With r²SCAN, we obtain for GaAlP2 (space group P3m1) (-3% uniaxial strain along [11-20], other dimensions held) (remark: without LO-TO splitting) a highest zone-center phonon frequency of 459 cm⁻¹.
Calculations on CoNi3GeSi3 (space group Pm) with PET-OMat-S (machine-learned potential) (remark: without LO-TO splitting) yield a highest zone-center phonon frequency of 402 cm⁻¹.
Calculations on ScInN2 (space group R-3m) (+1.2% uniaxial strain along [1-100]) with PET-MAD-S 1.6+D3(BJ) (machine-learned potential) (remark: without LO-TO splitting) yield a highest zone-center phonon frequency of 611 cm⁻¹.
With PBEsol, we obtain for W3Ta3PtAg (space group Pmmm) (remark: without LO-TO splitting) a highest zone-center phonon frequency of 212 cm⁻¹.
With PBEsol, we obtain for zinc-blende BP (space group F-43m) (-1.5% uniaxial strain along [111]) (remark: without LO-TO splitting) a highest zone-center phonon frequency of 831 cm⁻¹. In experiments on unstrained BP (zinc blende, F-43m), the highest zone-centre phonon is 794 cm⁻¹ (300 K, Raman scattering).
Calculations on GaBP2 (space group P-4m2) with PET-OMat-S (machine-learned potential) (remark: without LO-TO splitting) yield a highest zone-center phonon frequency of 661 cm⁻¹.
With PBE+D3(BJ), we obtain for 2H-SnS2 (space group P-3m1) (-1.2% biaxial strain in the (0001) plane) (remark: without LO-TO splitting) a highest zone-center phonon frequency of 343 cm⁻¹. In the lab, unstrained SnS2 (P-3m1) shows a highest zone-centre phonon of 339 cm⁻¹ (single crystal, room-temperature far-infrared reflectivity).
With PBE, we obtain for Hg4S2SeTe (space group P3m1) (remark: without LO-TO splitting) a highest zone-center phonon frequency of 245 cm⁻¹.
With MEAM (force field), we obtain for hcp Y (space group P6_3/mmc) (-0.75% uniaxial strain along [11-20]) (remark: without LO-TO splitting) a highest zone-center phonon frequency of 139 cm⁻¹.
Calculations on a nanosheet of ScInSe3 with PBE (remark: without LO-TO splitting) yield a highest zone-center phonon frequency of 268 cm⁻¹.
With MACE-MPA-0 (machine-learned potential), we obtain for In2GeSiO7 (space group Cm) (-1.5% biaxial strain in the (100) plane) (remark: without LO-TO splitting) a highest zone-center phonon frequency of 1012 cm⁻¹.
Calculations on LiCuBi (space group F-43m) with PET-OMat-S (machine-learned potential) (remark: without LO-TO splitting) yield a highest zone-center phonon frequency of 262 cm⁻¹.